Simulation summary

beta-NaN3 | SevenNet-l3i5+D3(BJ) (machine-learned potential) | B_0 32 GPa; vs expt.: NaN3 (C2/m): bulk modulus 17.56 GPa (equation of state)
HgCdS2 (P3m1, no. 156) | PET-OMAD-S (machine-learned potential) | B_0 59 GPa
CaCd (R-3m) | PET-OMAD-S (machine-learned potential) | B_0 36 GPa
AlCuNi (P3m1, no. 156) | EAM (force field) (remark: doubtful: it relaxed to a cell whose proportions differ from the given one's by over 8%) | B_0 67 GPa
tetragonal ZnNi | DFT-PBEsol | B_0 173 GPa
TaNb (Pm-3m) | DFT-PBEsol | B_0 195 GPa
rock-salt KBr | DFT (LDA) | B_0 21 GPa; vs expt.: bulk modulus 14.8 GPa
Nb (Im-3m), at 6 GPa | DFT-PBEsol | B_0 203 GPa; vs expt.: Nb (bcc, Im-3m) at ambient pressure: bulk modulus 170.2 GPa
B2 YZn (Pm-3m) | DFT-PBE | B_0 62 GPa; vs expt.: bulk modulus 62 GPa
ScYN2 (P-4m2, no. 115) | DFT-PBEsol | B_0 132 GPa
YRbS2 (R-3m, no. 166) | PET-OMAD-S (machine-learned potential) | B_0 44 GPa
MgGeN2 (R-3m, no. 166) | DFT-PBEsol | B_0 198 GPa